First-principles data

formula, symmetry, functional, cell volume per atom [Å^3/atom], experiment
monoclinic rubidium oxide (Rb2O), P2_1/c, r2SCAN+rVV10, 25, Rb2O (Fm-3m): volume = 25.52 Å³/atom (diffraction)